Bi6GeTe10 (R-3m): calculated and measured properties

Density: calculated: r²SCAN+D3(BJ) 7.494 g/cm³; r²SCAN+rVV10 7.49 g/cm³ | measured: 7.769 g/cm³ (trigonal, from X-ray cell)
Lattice constant a: calculated: r²SCAN+D3(BJ) 4.366 Å | measured: 4.357 Å (300 K, powder XRD); 4.357 Å (trigonal, XRD); 4.359 Å (trigonal); 4.351 Å (trigonal, 92 K)
Lattice constant c: calculated: r²SCAN+D3(BJ) 104.8 Å | measured: 101.918 Å (300 K, powder XRD); 101.874 Å (trigonal, 92 K); 101.911 Å (trigonal, XRD)
Formation energy: calculated: r²SCAN+rVV10 -0.24 eV/atom; PET-MAD-S 1.6+D3(BJ) (machine-learned potential) -0.261 eV/atom; rev-vdW-DF2 -0.21 eV/atom; r²SCAN+D3(BJ) -0.238 eV/atom | measured: -312.8 kJ/mol, or -0.1907 eV/atom (formation enthalpy, powder, 298 K, EMF of concentration cells)